Computed values

formula & space group & theory & volume per atom [Å³/atom] & measured \\
\hline
MnSc$_4$S$_5$ & I4/m & r2SCAN+rVV10 & 17.4 & - \\
calcium titanium trioxide & Fd-3m & r2SCAN meta-GGA & 12.6 & CaTiO3 (Pnma): volume = 11.17 Å³/atom (298 K, diffraction) \\